In the lab, CsSc(SeO3)2 (Pnma) shows a volume of 17.12 Å³/atom (298 K, diffraction). orthorhombic CsSc(SeO$_{3}$)$_{2}$ (space group Pnma, orthorhombic) was studied in r2SCAN+D3, where its V/N equals 16.9 A^3/atom.

Experiment gives BaPd(IO3)4 (P1) a volume of 16.60 Å³/atom (293 K, diffraction). Within r2SCAN+D3, triclinic BaPd(IO$_{3}$)$_{4}$ (space group P1, triclinic) is found to have a V/N of 16.3 A^3/atom.

Experiment gives Nd2Te3 (Pnma) a volume of 31.72 Å³/atom (153 K, diffraction). Nd2Te3 (space group Pnma) was studied in revPBE+D3, where its V/N equals 31.2 A^3/atom.

As measured, H4B2O4 (P21/c) has a volume of 8.98 Å³/atom (273 K, diffraction). monoclinic H$_{4}$B$_{2}$O$_{4}$ (tetrahydroxydiboron) (space group P2$_{1}$/c, monoclinic) was studied in PBE0, where its V/N equals 11.0 A^3/atom.